Computed values

Q: What does DFT (r2SCAN) give for a Co substitutional on Nb (CoNb) in niobium(II) sulfide [P-3m1] (1 of 18 replaced)?
A: The lattice constant a is 3.296 Å, the lattice constant c is 6.612 Å, the mean distance from the doped site to its 6 nearest neighbours is 2.490 Å and the change in volume per atom is -0.197 %.

Q: What does DFT (r2SCAN) give for a Ti substitutional on Nb (TiNb) in Nb6FeSn [Pm-3] (1 of 24 replaced)?
A: The lattice constant a is 5.204 Å and the change in volume per atom is 1.330 %.

Q: What does DFT (PBEsol) give for a (10-10) film of Y3CuAl5 (about 12 Å thick (on the ordered crystal's own axes))?
A: The lattice constant a is 4.262 Å, the lattice constant b is 6.952 Å, the mean distance to the nearest neighbour is 2.733 Å and the height between the outermost atoms is 10.73 Å.

Q: What does DFT (r2SCAN) give for Ga substituting for Al in NbCo3Ni3Al [Amm2] (1 in 4)?
A: The lattice constant a is 4.148 Å, the lattice constant b is 4.994 Å, the lattice constant c is 8.995 Å, the mean distance from the doped site to its 12 nearest neighbours is 2.554 Å and the change in volume per atom is 0.111 %.

Task: estimate the DFT (r2SCAN) result for a Nb substitutional on Al (NbAl) in B2 rhodium aluminide [Pm-3m] (1 of 16 replaced).
Answer: lattice constant a 2.996 Å, mean distance from the doped site to its 8 nearest neighbours 2.615 Å and change in volume per atom 1.853 %

Q: What does DFT (r2SCAN) give for a Se substitutional on P (SeP) (site 3 of 3) in Al7N4P3 [Cm] (1 of 6 replaced)?
A: The lattice constant a is 14.70 Å, the lattice constant b is 3.399 Å, the lattice constant c is 8.403 Å, the mean distance from the doped site to its 4 nearest neighbours is 2.430 Å and the change in volume per atom is 0.843 %.

Q: What does DFT (r2SCAN) give for La8IrPt5 [I-4]?
A: The lattice constant a is 9.093 Å and the lattice constant c is 9.204 Å.

Task: estimate the DFT (r2SCAN) result for HgZn2S2Te [P3m1].
Answer: lattice constant a 4.114 Å and lattice constant c 10.09 Å

Q: What does DFT (PBEsol) give for Na2CdGeSe4 [I-4]?
A: The lattice constant a is 6.748 Å and the lattice constant c is 9.862 Å.

Task: estimate the DFT (r2SCAN) result for Ni3Au2In2 [R-3m].
Answer: lattice constant a 4.340 Å, lattice constant c 20.23 Å, density 12.07 g/cm³, mean distance to the nearest neighbour 2.568 Å and shortest distance between two atoms 2.533 Å

Experimentally, YbAl3B4O12 (R32) has a = 9.251, c = 7.189 Å (diffraction).
Task: estimate the DFT (r2SCAN) result for huntite-type YbAl3B4O12.
Answer: lattice constant a 9.258 Å and lattice constant c 7.171 Å

Q: What does DFT (r2SCAN) give for Hg substituting for In (10-fold site) in Zn2In3 [P63/mmc] (1 in 18)?
A: The lattice constant a is 4.485 Å, the lattice constant c is 12.86 Å, the mean distance from the doped site to its 10 nearest neighbours is 3.094 Å and the change in volume per atom is -0.388 %.

Task: estimate the DFT (r2SCAN) result for Sb substituting for Pb (site 2 of 3) in Pb3TiO5 [P21] (1 in 12).
Answer: lattice constant a 5.420 Å, lattice constant b 10.60 Å, lattice constant c 5.601 Å, mean distance from the doped site to its 4 nearest neighbours 2.122 Å and change in volume per atom -1.124 %

Task: estimate the DFT (r2SCAN) result for NbMoGe4 [C2/m].
Answer: lattice constant a 8.998 Å, lattice constant b 3.346 Å, lattice constant c 6.715 Å, density 8.483 g/cm³, mean distance to the nearest neighbour 2.718 Å and β of the conventional cell 111.8 °

Task: estimate the DFT (PBEsol) result for Ca2Rh3Ni [R-3m].
Answer: lattice constant a 5.265 Å and lattice constant c 12.42 Å

In experiments on PtTe (R-3m), a = 3.961, c = 19.815 Å (ZrCl-type rhombohedral, 200 K, hexagonal setting, single crystal x-ray diffraction).
Task: estimate the r2SCAN+rVV10 result for PtTe [R-3m].
Answer: lattice constant a 3.957 Å and lattice constant c 20.30 Å